ScHfN₂ (P4/mmm) / PBEsol / phonon contribution to the resistivity at T = 300 K along the best-conducting axis, including spin-orbit effects: 8.90 micro-ohm cm / ρ_max/ρ_min over crystal directions (SOC included): 1.07 / electrical resistivity due to phonon scattering at 77 K in the Ziman approximation, with spin-orbit interaction: 0.67 micro-ohm cm / phonon-limited (1/ρ)(dρ/dT) at T = 300 K (with SOC): 0.479 % per K / τ_Drude (300 K, SOC): 11.2 fs / Drude plasma frequency ω_p from PBEsol with SOC: 6.84 eV
Ag₃AsSe₄ (Pmn2₁) / r2SCAN+rVV10 / crystallographic density D_x: 6.02 g/cm^3 / formation energy with respect to competing phases: 39 meV atom⁻¹ / energy of cohesion: 3.00 eV per atom
LiAl₃SnSb₂ (Imm2), temperature: 300, carriers: holes, doping: 19 / r2SCAN / calculated E_g^SOC: 0.82 eV
K₂Hg₂Sb₂Te₅Se (Pmn2₁), temperature: 300 / r2SCAN / lattice thermal conductivity κ_L in the c direction at 300 K from the phonon BTE with the r2SCAN functional: 0.27 W/mK
K2Sn2O3 (R32) / r2SCAN+rVV10 / volume per atom: 21 Å³/atom [experiment: K2Sn2O3 (R-3m): volume 21.28 Å³/atom (diffraction)]
thallium(I) oxide (Tl₂O) (R3̄m) / r2SCAN / E_f: -0.7 eV per atom [experiment: formation enthalpy -42.24 kcal/mol]
Ba₁₆CuZn₃Ga₄N₁₆(14̄2) surface (P1̄) / r2SCAN+rVV10 / ionization potential: 2.1 eV
BiAsO₃ (Cc) / DD-RSH-CAM with spin-orbit coupling / calculated band gap: 4.5 eV